Simulation summary

Compound, Symmetry, System, Functional, Remark, Result, lab value
Cd2HgZnSe4, Cm, "+2% biaxial strain in the (001) plane, other dimensions held", DFT (PBE), -, average nearest-neighbor distance 2.618 Å; minimum first-shell distance around Hg 2.744 Å; first-shell Hg bond distance (max.) 2.752 Å, -
Ta2CrC3, P-3m1, -, WC, doubtful: it includes the strain energy of another functional's geometry, enthalpy of formation -0.4 eV/atom, -
rutile WO2, -, -, DFT (PBEsol), without LO-TO splitting, top zone-centre optical mode 735 cm⁻¹, -
MoTiSe2S2, "P-6m2, hexagonal", -, r²SCAN+rVV10, -, N(E) within ~0.2 eV of EF 0.110 states/eV per atom, -
La2O2Te, "I4/mmm, tetragonal", -2% biaxial strain in the (001) plane, DFT (PBE), -, E_strained − E_unstrained 9.411 meV atom⁻¹; direction-averaged in-plane stress σip (positive for tension) -3.328 GPa, -
wurtzite-derived MgGeN2, -, -2.25% biaxial strain in the (001) plane, DFT (PBE), -, lattice parameter a 5.425 Å; unit cell dimension b 6.509 Å; lattice parameter c 5.292 Å; ρ_calc 4.442 g cm⁻³; average nearest-neighbor distance 1.909 Å; minimum first-shell distance around Ge 1.858 Å, "MgGeN2 (wurtzite-derived orthorhombic, Pna21): a = 5.494, b = 6.611, c = 5.166 Å (powder, on the paper's own axes); unstrained MgGeN2 (Pna21): density 4.41 g/cm³ (X-ray density, X-ray powder diffraction)"
As2S3, -, "atomically thin sheet, +2% uniaxial strain in its plane, at right angles to a shortest lattice vector, other dimensions held", PBE+D4, -, electron affinity χ 3.8 eV, -
ordered NaAg4Te1.5Se1.5, "Pmm2, orthorhombic", -, DFT (PBEsol), -, ρ_calc 6.797 g cm⁻³; average nearest-neighbor distance 2.776 Å; lattice parameter a 4.147 Å; unit cell dimension b 10.66 Å; lattice parameter c 8.447 Å; mean distance d_avg of the 20 nearest atoms from the Na site 3.822 Å, -
CuAu-ordered InGaSb2, P-4m2, -, PBE0, -, "calculated direct gap Eg,dir 1.263 eV", "Ga0.5In0.5Sb (alloy, F-43m): band gap 0.43 eV"
In2MgSbP, "P63mc, hexagonal", -, LAK, -, N(E) within ~0.2 eV of EF 0.175 states/eV per atom, -
VOS, Pmn21, -, vdW-DF, -, magnetic moment 0.3 μB/atom, -
ordered Si0.5Ge2.5N4, "Pm, monoclinic", -, DFT (PBE), -, effective mass of electrons 0.27 m0, -
ordered Ca0.5Sr0.5ZrO3, "Pmm2, orthorhombic", -, MACE-MPA-0 (machine-learned potential), -, enthalpy of formation -3.3 eV/atom, -
ordered LiTa0.5Nb0.5O3, "R3, rhombohedral", at 5 GPa, DFT (PBE), -, directionally averaged hole effective mass (harmonic mean) 1.728 m0, -
Ni3Mn, "Pm-3m, cubic", -, DFT-LDA, -, ρ_calc 9.293 g cm⁻³; average nearest-neighbor distance 2.444 Å; lattice parameter a 3.456 Å; mean distance d_avg of the 12 nearest atoms from the Ni site 2.444 Å, a = 3.593 Å (L1_2)
MoReO6, "Cmmm, orthorhombic", -, WC, -, N(E) within ~0.4 eV of EF 0.220 states/eV per atom, -
Cr2BaF10, "Fmm2, orthorhombic", -, PBE+U, -, volume 17 A^3/atom, -
Cu2O, "Pn-3m, cubic", +1.2% biaxial strain in the (111) plane, PET-OMAD-S (machine-learned potential), without LO-TO splitting, top zone-centre optical mode 653 cm⁻¹, "unstrained Cu2O (cuprite, Pn-3m): highest zone-centre phonon 605 cm⁻¹ (single crystal, infrared reflectance with Kramers-Kronig transformation)"
Sc2In, P63/mmc, -, r2SCAN meta-GGA, -, volume 23 A^3/atom, -
RuCuAl4, P4/mmm, -, MACE-MPA-0 (machine-learned potential), -, volume 17 A^3/atom, -
SrSeS, "Cc, monoclinic", -, r2SCAN meta-GGA, doubtful, directionally averaged hole effective mass (harmonic mean) 1.153 m0, -
TiMoN2, P-6, -, PET-OMat-S (machine-learned potential), -, lowest q = 0 optical phonon frequency ν_opt (minus sign if imaginary) 206.4 cm⁻¹, -
anti-Ruddlesden-Popper Sr4Sb2O, I4/mmm, -, DFT (PBEsol), -, directionally averaged hole effective mass (harmonic mean) 0.260 m0; G_VRH 29.77 GPa; VRH-averaged elastic modulus E 73.24 GPa; elastic tensor component C11 95.05 GPa; elastic tensor component C12 21.45 GPa, -
In6Sb5N, "P31m, trigonal", -3.6% biaxial strain in the (0001) plane, PET-OMAD-S (machine-learned potential), -, volume 29 A^3/atom, -
ZnPbS2, "P3m1, trigonal", -, PET-OMat-S (machine-learned potential), -, volume 27 A^3/atom, -
ordered Zr0.5Ti0.5Se2, -, "atomically thin sheet, -0.5% biaxial strain in its plane", PET-MAD-S 1.6 (machine-learned potential), -, E_strained − E_unstrained 0.536 meV atom⁻¹; mean normal membrane stress (tension positive) -0.439 N/m, -
Zr2GeSiO8, I-4, -1.5% biaxial strain in the (110) plane, DFT (PBEsol), -, E_strained − E_unstrained 5.110 meV atom⁻¹; direction-averaged in-plane stress σip (positive for tension) -5.338 GPa, -
BiCoTi, "F-43m, cubic", on the lattice of ZrCoBi, DFT (PBEsol), -, directionally averaged hole effective mass (harmonic mean) 0.644 m0; largest local spin magnetic moment μ_spin 0.000 μB, -
ordered Sn0.2Ge0.1Si0.7, "R3m, rhombohedral", +3% biaxial strain in the (0001) plane, GFN1-xTB (tight binding), -, E_strained − E_unstrained 15.08 meV atom⁻¹; direction-averaged in-plane stress σip (positive for tension) 3.279 GPa, -
MgSO, "R3m, rhombohedral", -, r²SCAN+rVV10, -, volume 14 A^3/atom, -
3R-MoS2, R3m, -, GW (G0W0@PBE), -, calculated electronic band gap 1.1 eV, -
Co2CrTiSb2, "R3m, rhombohedral", +0.5% uniaxial strain along [11-20], SevenNet-0 (machine-learned potential), -, volume 17 A^3/atom, -